Formula  Space group  Case  Method  Remark  Result  experimental value
KCrS2  R-3m  Sr substituting for K, 25% Sr  mBJ  doubtful: the moment doesn't fit the electron count, so bands are partly filled on this k-mesh  calculated max. energy gap near EF 2.124 eV; calculated energy gap between occupied and unoccupied states 0.000 eV  -
Hf3W3Mo2N8  Pm, #6  -  r²SCAN  -  heat of formation -0.93 eV per atom  -
(010)-oriented Ga3AlN3P surface  Cm, #8  5.0 Å thick layer  r2SCAN+rVV10  -  IP 5.54 eV  -
Ge2Si9C  P3m1, #156  -  GGA-PBEsol  -  unit-cell parameter a 3.746 Å; c-axis lattice parameter 18.65 Å  -
(010)-oriented Hf2ZrC3 surface  Immm, #71  9.3 Å thick layer  GGA-PBEsol  -  average nearest-neighbor distance ⟨dNN⟩ 2.266 Å; extent of the slab's atomic coordinates along the surface normal 6.964 Å; shortest nearest-neighbor distance 2.219 Å  -
ordered AlP0.75As0.25  Amm2, #38  neutral vacant As site, biaxially strained by -1% in the (001) plane, cell of 32 atoms  BLYP  -  total spin moment ms of the cell 0.979 Bohr magnetons; largest local magnetic moment (spin contribution) 0.234 Bohr magnetons  -
Ti9WGe6  Amm2, #38  neutral antisite W on the Ti sublattice (site 4 of 4), 32 atoms per supercell  r²SCAN  -  density of states within about 0.4 eV of the Fermi energy 0.743 states/eV per atom  -
GeBi2Te4  R-3m  -  DFT-LDA  doubtful: it includes the strain energy of another functional's geometry  heat of formation -0.12 eV per atom  formation enthalpy = -149.8 kJ/mol, or -0.2218 eV/atom (powder, 298 K, EMF of concentration cells)
MgPbTi2O6  I4mm, #107  -  DFT-LDA  doubtful: the cell and its end members may not have kept one structure  energy relative to the composition-weighted average of PbTiO3 and MgTiO3 in their P4mm forms 3.138 meV per atom  -
ferroelectric LiNbO3  R3c  -  DFT-LDA  -  unit-cell parameter a 5.072 Å; c-axis lattice parameter 13.69 Å; mass per unit volume 4.830 g/cm^3; average nearest-neighbor distance ⟨dNN⟩ 1.908 Å; mean separation ⟨d⟩ between niobium and its 6 closest neighbors 1.982 Å  a = 5.15, c = 13.864 Å (single crystal, congruent composition, Li/Nb = 0.944), density = 4.64 g/cm³ (trigonal, X-ray density)
cubic Na3SbSe4  -  neutral vacant Se site, 32 atoms per supercell  GGA-PBEsol  -  calculated max. energy gap near EF 0.824 eV; calculated energy gap between occupied and unoccupied states 0.824 eV  -
(0001)-oriented phenacite-type Ge3N4 surface  -  7.8 Å thick layer  GGA-PBE  -  conduction band minimum below the vacuum level 5.31 eV  -